DFT results

Lu4SnC2Bi in P-6m2 by AM05 -> cell volume per atom 20.2 Å^3/atom
B20 MnSi in P213 by DFT-LDA (remark: doubtful) -> cell volume per atom 10.9 Å^3/atom; vs lab value: volume 11.82 Å³/atom (diffraction)